DFT results

| formula | space group | system | theory | result | measured |
|---|---|---|---|---|---|
| Si3As2O9 | I-43m | - | r²SCAN+rVV10 | V/N 12.8 Å³ per atom | - |
| cubic Pd4HgPb7 | P-43m | - | DFT (r2SCAN) | formation energy -0.20 eV atom⁻¹ | - |
| ScGa3Al2 | P-3m1 | - | DFT (r2SCAN) | average interband ε_2 from 800 to 2500 nm 87.7; volume-normalized absorption cross-section of a small spherical particle in water, averaged over λ = 700–1350 nm 2.2 μm² per μm³; volume-normalized absorption cross-section of a small spherical particle in water, averaged over λ = 400–700 nm 7.6 μm² per μm³ | - |
| orthorhombic BaNb2Te4 | Pmm2 | - | r²SCAN+rVV10 | formation energy -0.86 eV atom⁻¹ | - |
| rhombohedral La2ThO5 | R-3m | temperature: 300 | Boltzmann equation in PET-MAD, on a structure that the potential relaxed and DFT didn't | relative coherence contribution to the lattice thermal conductivity at 300 K (BTE, machine-learned potential) 12 %; four-phonon scattering rate normalized to the total rate for heat-carrying phonons at 300 K (BTE with MLP force constants) 11 %; phonon MFP at 50% of cumulative κ_L at 300 K from the Boltzmann transport equation with an MLIP 8.0 nm | - |
| alpha-TeO2 | P41212 | - | hybrid DFT (HSE06) | theoretical E_g 4.14 eV | optical gap 3.75 eV (α) |
| YNiGa4 | Cmcm | - | DFT (r2SCAN) | electrical resistivity due to phonon scattering at 300 K in the direction of highest conductivity, calculated with r²SCAN 16.04 μΩ-cm; ρ_max/ρ_min over crystal directions in r2SCAN 2.28; resistivity due to phonon scattering at 77 K, calculated with Ziman's formula 3.95 μΩ-cm; phonon-limited temperature coefficient of resistivity α (r2SCAN, 300 K) 0.353 % per K; Drude relaxation time at 300 K (r2SCAN) 9.6 fs; plasma energy ħω_p (r2SCAN) 4.81 eV | - |
| hexagonal Ti3Rh2In3 | P-62m | - | PBEsol with the coupling to phonons | Sommerfeld coefficient 12.11 mJ/(mol K²) | - |
| rutile-type MgH2 | - | - | hybrid DFT (HSE06) | theoretical minimum direct energy gap 5.78 eV | - |
| monoclinic Na5Mg7Ag2Sb7 | Pm | - | DFT (r2SCAN) | mass per unit volume 4.16 g/cm^3; signed distance to the hull of all other phases (positive above) 31 meV per atom; E_coh per atom 2.47 eV atom⁻¹ | - |
| trigonal SnGe2Te3 | P3m1 | - | hybrid DFT (HSE06) | theoretical E_g 0.70 eV | - |
| orthorhombic CaAgSb | Pnma | - | hybrid DFT (HSE06) | theoretical E_g 0.42 eV | - |
| Cs2SnSbAs | C2/m | - | DFT (r2SCAN) | net spin moment 0.00 μB per atom | - |
| Li2SnGeS4 | I-42m | - | G₀W₀@r²SCAN (with r²SCAN's spin-orbit coupling added) | theoretical direct QP gap (G₀W₀+SOC) 2.59 eV; theoretical energy of the minimum direct gap above E_g in G₀W₀ with SO coupling 0.07 eV | - |
| tetragonal PdPtBe | P4/mmm | - | DFT (r2SCAN) | formation energy -0.56 eV atom⁻¹ | - |
| monoclinic RbTl2(IO3)2I | Cm | - | hybrid DFT (HSE06) | theoretical minimum direct energy gap 3.69 eV | - |
| rhombohedral Sn3(PO4)F3 | R3 | - | r²SCAN, of the electrons alone, at long wavelengths | optical refractive index 1.837; double refraction 0.005 | size of the birefringence 0.027 (at 546 nm, polarizing microscope with Berek compensator) |
| YTaB4 | P6/mmm | - | r²SCAN, for the best-conducting or the mean polarisation | first plasmon energy E_p (best-conducting or mean polarisation) 20.58 eV | - |
| orthorhombic GaSbO4 | Cmmm | - | DFT (r2SCAN) | mass per unit volume 6.57 g/cm^3; signed distance to the hull of all other phases (positive above) -99 meV per atom; E_coh per atom 4.59 eV atom⁻¹ | GaSbO4 (tetragonal, P42/mnm): density 6.57 g/cm³ (powder, from lattice parameters, X-ray density) |
| trigonal PbTa2O6 | P-31m | - | hybrid DFT (HSE06) | theoretical minimum direct energy gap 4.50 eV; mass per unit volume 8.38 g/cm^3; signed distance to the hull of all other phases (positive above) 14 meV per atom | - |
| rhombohedral ordered InSe0.5S0.5 | R3m | - | r²SCAN+rVV10 | formation energy -0.67 eV atom⁻¹ | - |
| CaCd2As2 | P-3m1 | - | a fit to the RPA's screening (on r²SCAN's bands) | inverse screening length μ 1.22 Å⁻¹ | - |
| Lu2CI2 | P-3m1 | - | r²SCAN+rVV10 | largest principal effective mass of holes 3.16 m_0; energy separation to the next band at the valence band maximum 0.00 eV; closest approach in energy of the next band to the lowest conduction band in the vicinity of the CBM 3.18 eV; minimum VB1–VB2 splitting over states near the VBM 0.00 eV; average in-plane hole effective mass 0.45 m_0 | - |
| BeC4O4 | I-4 | - | DFT (r2SCAN) | V/N 10.6 Å³ per atom | - |